First-principles data

Cr2O2Se (I4_1md), pressurized to 4.5 GPa
functional: LDA
density of states within about 0.2 eV of the Fermi level: 0.441 states/eV per atom
spin polarisation near the Fermi level: 55.72 %
largest spin moment on one atom: 2.515 μB

SnP (F-43m)
functional: PET-MAD-S 1.6 (machine-learned potential)
energy relative to the P-3m1 structure: 275.8 meV/atom

BeZnSeTe (P3m1), biaxially strained by +1.5% in the (0001) plane
functional: MACE-MPA-0 (machine-learned potential)
volume: 23.8 Å³/atom

In5GaAs6 (P-4m2), pressurized to 0.5 GPa
functional: PBEsol0
theoretical smallest direct gap: 1.105 eV

ordered ZnS0.5Se0.5 (P3m1)
functional: PBEsol
hole mass (harmonic mean over directions): 0.336 m_e

Mg2Sb2O7 (C2/m)
functional: LAK
mean electron effective mass: 0.36 m_e

Cu2InGaO4 (P-3m1), +2.4% strain applied along the [1-100] axis
functional: PBEsol
lattice constant a: 3.188 Å
lattice constant c: 11.50 Å
density: 6.266 g/cm³
mean distance to the nearest neighbour: 1.897 Å
shortest distance from O to its first shell of neighbours: 1.832 Å
longest distance from O to its first shell of neighbours: 2.095 Å

GeSc2SeTe3 (Imm2)
functional: PET-OMat-S (machine-learned potential)
volume: 28.2 Å³/atom

SnGe7S2Se6 (Pm), biaxially strained by -1.6% in the (001) plane
functional: PBEsol
remark: doubtful: the gap is so narrow that the bands may be inverted
hole mass (harmonic mean over directions): 0.438 m_e

GeS2 (I-42d)
functional: optB88-vdW
remark: doubtful: it relaxed to a cell whose proportions differ from the given one's by over 8%
volume: 23.6 Å³/atom
experiment: volume 22.88 Å³/atom (diffraction)

CeNO4 (I4_1/amd)
functional: PBE
theoretical band gap: 0.00 eV

MnGa2Se4 (I-42m)
functional: PBE
volume: 25.5 Å³/atom
experiment: MnGa2Se4 (I-4): volume 24.76 Å³/atom (diffraction)

ordered Hf0.5Zr0.5O2 (Pmmn), biaxially strained by +0.8% in the (001) plane
functional: LDA
volume: 10.8 Å³/atom

ZrHfCN (Cm)
functional: CHGNet 0.3.0 (machine-learned potential)
volume: 12.4 Å³/atom

fcc Ag
functional: SCAN
volume: 17.0 Å³/atom
experiment: volume 16.87 Å³/atom (diffraction)

Co4Ni3Cu (Pmmm), pressurized to 6 GPa
functional: LDA
density of states within about 0.2 eV of the Fermi level: 1.237 states/eV per atom
spin polarisation near the Fermi level: -68.26 %
largest spin moment on one atom: 1.520 μB

K2AgMnF6 (Fm-3m)
functional: LDA
remark: doubtful: it includes the strain energy of another functional's geometry
formation energy: -2.65 eV/atom

MoTiN2 (P4/mmm)
functional: PBEsol
density of states within about 0.2 eV of the Fermi level: 0.571 states/eV per atom
mean Fermi velocity: 5.614 10⁵ m/s
shear modulus (Hill average): 135.9 GPa
Young's modulus (Hill average): 358.7 GPa
elastic constant C11: 491.4 GPa
elastic constant C12: 357.4 GPa

SnReS2Se2 (P2/m)
functional: LDA
density of states within about 0.2 eV of the Fermi level: 0.581 states/eV per atom

Pb2HfZrO6 (P4/mmm)
functional: PBE
remark: doubtful
mean electron effective mass: 0.28 m_e

ordered Sn0.25Si0.75 (Fmm2), biaxially strained by -0.75% in the (010) plane
functional: GFN1-xTB (tight binding)
energy relative to the unstrained cell: 0.957 meV/atom
mean in-plane stress, positive in tension: -0.803 GPa

InSbSe2Te (R3m), +2% biaxial strain parallel to (0001), zero out-of-plane strain
functional: LDA (VWN)
theoretical smallest direct gap: 0.388 eV

FeSb (P6_3/mmc), opposite spins on successive (10-10) layers
functional: SCAN
net magnetic moment: 0.00 μB/atom

Pb2HfTiO6 (P4/mmm)
functional: PBE
lowest optical phonon at the zone centre (negative if imaginary): -221.8 cm⁻¹
mean electronic relative permittivity: 7.386